Calculated properties

Task: estimate the MACE-MPA-0 (machine-learned potential) result for Ti2Ni2Zn3 (space group R-3m, rhombohedral).
Answer: volume per atom 14.2 Å3/atom

Task: estimate the PET-OMAD-S (machine-learned potential) result for ordered HfSi0.5Ge0.5 (space group P4/mmm, tetragonal).
Answer: volume per atom 18.9 Å3/atom

Task: estimate the PBEsol result for LiCo2IO6 (space group R3, rhombohedral).
Answer: volume per atom 9.7 Å3/atom

Task: estimate the r2SCAN result for IrPt2B2 (space group C2/m).
Answer: volume per atom 12.2 Å3/atom

Task: estimate the r2SCAN result for RhPd4Zn5 (space group P4/mmm).
Answer: volume per atom 13.8 Å3/atom

Q: What does r2SCAN give for GeScBiTe4 (space group I-4m2, tetragonal)?
A: The volume per atom is 31.8 Å3/atom.

Q: What does PBEsol give for VFe2NiPt2 (space group I4mm, tetragonal)?
A: The volume per atom is 12.7 Å3/atom.

Q: What does HSE06 give for ScRh2Pt2In3 (space group Cm, monoclinic)?
A: The volume per atom is 16.9 Å3/atom.

Q: What does r2SCAN give for Mn8Co10NiPd (space group I4/mmm, tetragonal)?
A: The volume per atom is 11.8 Å3/atom.

Q: What does PBEsol give for CrRu5 (space group P1, triclinic)?
A: The volume per atom is 13.0 Å3/atom.

Task: estimate the HSE06 result for ordered Hf3Te0.5S0.5 (space group I222, orthorhombic).
Answer: volume per atom 20.6 Å3/atom

Task: estimate the HISS result for V3Al (space group Pm-3n, cubic) (remark: doubtful).
Answer: volume per atom 13.6 Å3/atom

Task: estimate the HSE06 result for In2W3O12 (space group Pbcn).
Answer: volume per atom 19.1 Å3/atom
Experimentally, In2W3O12 (Pbcn) has a volume of 18.38 Å³/atom (diffraction).

Task: estimate the PET-MAD-S 1.6+D3(BJ) (machine-learned potential) result for bromine monochloride (space group Cmcm, orthorhombic).
Answer: volume per atom 28.5 Å3/atom

Q: What does r2SCAN give for Mg2Cd3Te5 (space group C2)?
A: The volume per atom is 34.6 Å3/atom.

Q: What does PET-OMat-S (machine-learned potential) give for KBaMo6Te6 (space group P-6, hexagonal)?
A: The volume per atom is 27.2 Å3/atom.